Calculated properties

Q: What does PBEsol give for Cs2LiAlCl6 (Fm-3m) (on the lattice of Cs2LiScCl6)?
A: The calculated minimum direct band gap is 3.882 eV.

Task: estimate the PBEsol result for B1 Be2 F2 Fr1 O3 (#155) ((0001)-plane biaxial strain: +2%).
Answer: calculated minimum direct band gap 5.665 eV

Q: What does HSE06+D3(BJ) give for Br1 S2 Sb2 Sc1 Se2 (#12)?
A: The calculated minimum direct band gap is 1.869 eV.

Task: estimate the LDA result for Ba3MoO6 (C2/m).
Answer: calculated minimum direct band gap 2.322 eV

Q: What does HSE06 give for ordered BaS0.8Se0.2 (#12)?
A: The calculated minimum direct band gap is 3.163 eV and the hole eff. mass (directional harmonic avg.) is 0.592 m0.

Task: estimate the DSH result for Al3 As4 In3 Sb2 (#156) ((11-20)-plane biaxial strain: -3%, cell clamped out of plane).
Answer: calculated minimum direct band gap 1.238 eV

Q: What does BEEF-vdW give for Br1 S1 Sc1 (#12)?
A: The calculated minimum direct band gap is 2.648 eV.

Task: estimate the M11 result for CsK3Cl4 (Cmmm) (+4.5% biaxial strain in the (010) plane, other dimensions held).
Answer: calculated minimum direct band gap 10.27 eV

As measured, Mg1 O6 Ta2 (P42/mnm) has an optical gap of 4.28 eV (at an unstated temperature, from the absorption edge in transmission, on a single crystal).
Task: estimate the DD-RSH-CAM result for Mg1 O6 Ta2 (#136).
Answer: calculated minimum direct band gap 5.545 eV

Task: estimate the M06-SX result for MgZnGe2As4 (Pc).
Answer: calculated minimum direct band gap 1.399 eV

In experiments on In0.75Ga0.25P (P63mc), the band gap is 1.6 eV (nanostructure, 10 K, photoluminescence assigned to band-to-band emission).
Task: estimate the HISS result for In3GaP4 (P-4m2).
Answer: calculated minimum direct band gap 1.923 eV

Task: estimate the HSE12 result for Pt1 S6 Se2 Sn3 (#156).
Answer: calculated minimum direct band gap 2.441 eV